DFT results

Q: What does r2SCAN+D3(BJ) give for trigonal HfSn2S6 (P-31m)?
A: The calculated minimum direct energy gap is 1.197 eV.

Task: estimate the HSE result for monoclinic Al4InGaP4As2 (Cm) (uniaxially strained by +1.5% along [001]).
Answer: calculated minimum direct energy gap 2.408 eV

Task: estimate the r²SCAN result for orthorhombic NaHCl2 (Pnnm).
Answer: calculated minimum direct energy gap 6.454 eV

Q: What does HSE give for tetragonal Pb2GeO4 (lead orthogermanate) (I4/mmm) (constrained to the Ca2GeO4 lattice)?
A: The calculated minimum direct energy gap is 3.150 eV and the median of the energy distribution of optical transitions is 7.886 eV.

Q: What does GGA-PBEsol give for rhombohedral Pb5SSeTe3 (R3m)?
A: The calculated minimum direct energy gap is 0.858 eV.

Task: estimate the revTPSS result for orthorhombic SiI3At (Pmn2_1) (P = 6 GPa).
Answer: calculated minimum direct energy gap 1.237 eV

Q: What does HSE give for Ruddlesden-Popper Sr2SnO4 (I4/mmm) (-3% uniaxial strain along [110])?
A: The calculated minimum direct energy gap is 4.998 eV, the strain energy is 6.980 meV/atom and the axial stress under uniaxial loading (tensile positive) is -5.118 GPa.
As measured, unstrained Sr2SnO4 (Cmce) has an optical gap of 4.6 eV (roughly, at an unstated temperature, by optical absorption).

Task: estimate the TASK result for triclinic C18H10Cl2O2S2 (P-1) (uniaxially strained by -2.4% along [100]).
Answer: calculated minimum direct energy gap 1.554 eV
Experiment gives unstrained C18H10Cl2O2S2 (P-1) an optical gap of 2.08 eV (295 K, optical spectroscopy).